Calculations on CdO6Si2Sn (C2/c, no. 15) with GGA-PBEsol yield a lowest optical phonon at the zone centre (negative if imaginary) of 61.29 cm⁻¹.
Calculations on F3NbRb (Pm-3m, no. 221) with GGA-PBE yield a lattice constant a of 4.356 Å, a density of 4.728 g/cm³, a mean distance to the nearest neighbour of 2.358 Å, a shortest distance from Rb to its first shell of neighbours of 3.080 Å and a longest distance from Rb to its first shell of neighbours of 3.080 Å.
With GW (G₀W₀@PBE), we obtain for Bi2Te3 (R-3m) a theoretical band gap of 0.46 eV. In experiments on it, the band gap is 0.15 eV (300 K).
Calculations on C2SiTi (P3m1, no. 156) with PET-MAD-S 1.6 (machine-learned potential) (remark: without LO-TO splitting) yield a highest zone-center phonon frequency of 873 cm-1.
Calculations on LiNaSe (F-43m, no. 216) (-2.25% equibiaxial strain in (001)) with GLLB-SC yield a mean electron effective mass of 0.31 m_e.
With LDA, we obtain for Cl3Li2 (R-3c, no. 167) a density of states within about 0.2 eV of the Fermi level of 1.017 states/eV per atom.
With GGA-PBEsol, we obtain for CdO4SnZn (Pmma, no. 51) (uniaxial strain ε = +1.5% along [001]) (remark: doubtful) a hole mass (harmonic mean over directions) of 2.886 m_e.
Calculations on wurtzite GaAs (P63mc) with GW (G₀W₀@PBE) yield a theoretical smallest direct gap of 0.893 eV. Experimentally, GaAs (F-43m) has a band gap of 1.43 eV (bulk).
Calculations on Al2BGaN4 (Pmm2, no. 25) with LDA yield a formation energy of -1.27 eV/atom.
Calculations on CsCl-type CoGa with GGA-PBEsol yield a volume of 11.6 Å³/atom. When it is measured, the volume is 11.98 Å³/atom (diffraction).
Calculations on lead metagermanate (PbGeO3) (Cm, no. 8) (uniaxial strain ε = -2% along [100]) with GGA-PBE yield a volume of 16.2 Å³/atom. In experiments on unstrained PbGeO3 (R-3), the volume is 17.08 Å³/atom (293 K, diffraction).
With GGA-PBEsol, we obtain for Al4P2BiSb (Pmm2) (+2.4% uniaxial strain along [010]) an energy relative to the unstrained cell of 3.995 meV/atom and a uniaxial stress, positive in tension of 2.119 GPa.
With GGA-PBEsol, we obtain for C2GePb3 (P63mc, no. 186) a volume of 22.4 Å³/atom.
With r²SCAN, we obtain for AlTaO4 (Cmc21) (+1.5% biaxial strain in the (001) plane) (remark: doubtful) a mean electron effective mass of 2.21 m_e.
Calculations on AgCu2La2 (P4/mbm, no. 127) with MACE-MPA-0 (machine-learned potential) (remark: without LO-TO splitting) yield a highest zone-center phonon frequency of 160 cm-1.
With GGA-PBEsol, we obtain for C3Hf2NZr2 (R-3m, no. 166) (+2.4% equibiaxial strain in (0001), other strain components zero) a density of states within about 0.2 eV of the Fermi level of 0.165 states/eV per atom, an energy relative to the unstrained cell of 25.71 meV/atom and a mean in-plane stress, positive in tension of 13.52 GPa.
With PW91, we obtain for O8SiSn3 (Cmmm, no. 65) (+3% strain along [001], no Poisson relaxation) an energy relative to the unstrained cell of 12.45 meV/atom and a uniaxial stress, positive in tension of 10.89 GPa.
With PET-OMat-S (machine-learned potential), we obtain for Cu2O4Si (I-42m, no. 121) a volume of 11.8 Å³/atom.
With GGA-PBEsol, we obtain for Mo3Ru6Ni (P3m1) (+1% uniaxial strain along [1-100]) a volume of 13.8 Å³/atom.
Calculations on Ti2Ru4PtAl3 (R3m) (+1.5% uniaxial strain along [0001]) with LDA yield a volume of 13.6 Å³/atom.
Calculations on an atomically thin sheet of titanium disulfide (TiS2) (in the TiSe2 lattice) with PET-MAD-S 1.6 (machine-learned potential) (remark: without LO-TO splitting) yield a highest zone-center phonon frequency of 349 cm-1.
With LDA, we obtain for LiPbAlBi2 (Pmmm) (+2.4% biaxial strain in the (001) plane) a longest distance from Pb to its first shell of neighbours of 3.515 Å and a strain normal to the (001) plane of -2.172 %.
With GGA-PBEsol, we obtain for AlSe3Y (R32, no. 155) a theoretical smallest direct gap of 1.163 eV.
With LAK, we obtain for B4Co3LaO12 (R32, no. 155) a mean electron effective mass of 2.25 m_e.